Simulation summary

A Ga(Al) center (site 2 of 2) in ordered In0.6Al0.4Sb (R3m, rhombohedral) (1 in every 8 substituted) was studied in DFT-r2SCAN, where its a-axis lattice constant equals 4.526 Å, its unit-cell parameter c equals 55.45 Å, its doped-site bond distance d_avg, averaged over the 4 nearest neighbours equals 2.713 Å and its ΔV_atom/V_atom equals -0.045 %. Within DFT-r2SCAN, the Zr-Ta-Nb compound ZrTaNb (Cm, monoclinic) is found to have an a-axis lattice constant of 8.224 Å, a unit-cell parameter b of 4.751 Å, a unit-cell parameter c of 2.995 Å, a ρ of 10.36 g/cm^3, a mean NN distance of 2.867 Å and an average distance between Zr and its 14 nearest neighbours of 3.122 Å. Within DFT-r2SCAN, the barium iron lead oxide Ba3Fe2PbO9 (P-3m1, trigonal) is found to have an a-axis lattice constant of 5.724 Å and a unit-cell parameter c of 7.029 Å. A Zn(Fe) center in Mn-Fe-Pt-Ni compound MnFePt2Ni4 (C2/m, monoclinic) (1 in every 4 substituted) was studied in DFT-r2SCAN, where its a-axis lattice constant equals 5.413 Å, its unit-cell parameter b equals 5.411 Å, its unit-cell parameter c equals 7.345 Å, its doped-site bond distance d_avg, averaged over the 12 nearest neighbours equals 2.597 Å and its ΔV_atom/V_atom equals 0.075 %. Within DFT-r2SCAN, TaNi6Ga (P4/mmm) is found to have an a-axis lattice constant of 3.597 Å and a unit-cell parameter c of 7.114 Å. Within DFT-r2SCAN, Sr6N2OF3 (C2/m, monoclinic) is found to have an a-axis lattice constant of 6.479 Å, a unit-cell parameter b of 11.26 Å and a unit-cell parameter c of 6.494 Å. Within DFT-r2SCAN, Ni substituting for Pd in L12 Pd3Sn (Pm-3m) (1 in 24) is found to have an a-axis lattice constant of 3.992 Å, a doped-site bond distance d_avg, averaged over the 12 nearest neighbours of 2.785 Å and a ΔV_atom/V_atom of -0.773 %. Within DFT-HSE06, MgCd2ZnTe4 (P-42m) is found to have an a-axis lattice constant of 6.438 Å, a unit-cell parameter c of 6.417 Å, a ρ of 5.151 g/cm^3, a mean NN distance of 2.735 Å and an average distance between Te and its 4 nearest neighbours of 2.786 Å. A Ga(Ta) center (site 1 of 3) in 4Ha-tantalum diselenide (6.25% Ga substitution) was studied in r²SCAN+D3(BJ), where its a-axis lattice constant equals 3.458 Å, its doped-site bond distance d_avg, averaged over the 6 nearest neighbours equals 2.625 Å and its ΔV_atom/V_atom equals 0.572 %. Within DFT-HSE06, Tl2PtCl6 (Fm-3m) is found to have an a-axis lattice constant of 10.02 Å, a ρ of 5.397 g/cm^3, a mean NN distance of 2.591 Å and a minimum nearest-neighbour distance of 2.318 Å. As measured, it has a = 9.78 Å (K2PtCl6 type (J1_1)) and a density of 5.76 g/cm³ (290 K). Within DFT-r2SCAN, BaBi2O6 (P-31m) is found to have an a-axis lattice constant of 5.606 Å and a unit-cell parameter c of 5.779 Å. Measurements on it find a = 5.576, c = 5.789 Å (powder XRD). Si4CGe3 (P-4m2, tetragonal) was studied in DFT-r2SCAN, where its a-axis lattice constant equals 3.701 Å and its unit-cell parameter c equals 10.58 Å. Within DFT-r2SCAN, a C(B) center in AlB2-type scandium diboride (1 in every 16 substituted) is found to have an a-axis lattice constant of 3.117 Å, a unit-cell parameter c of 3.529 Å, a doped-site bond distance d_avg, averaged over the 3 nearest neighbours of 1.770 Å and a ΔV_atom/V_atom of -1.548 %. Within DFT-r2SCAN, a Pb(Ag) center (next to 5 Ag and 7 Au) in Au-Ag compound Au7Ag5 (C2/m, monoclinic) (1 in every 15 substituted) is found to have an a-axis lattice constant of 5.088 Å, a unit-cell parameter b of 8.782 Å, a unit-cell parameter c of 9.637 Å, a doped-site bond distance d_avg, averaged over the 12 nearest neighbours of 2.983 Å and a ΔV_atom/V_atom of 1.665 %. Within DFT-r2SCAN, the strontium gallium germanide Sr4Ga3Ge (Pmm2, orthorhombic) is found to have an a-axis lattice constant of 4.358 Å, a unit-cell parameter b of 4.749 Å and a unit-cell parameter c of 11.83 Å. Within DFT-HSE06, yttrium niobate (YNbO4) (P2/c, monoclinic) is found to have an a-axis lattice constant of 5.096 Å, a unit-cell parameter b of 5.434 Å and a unit-cell parameter c of 5.294 Å.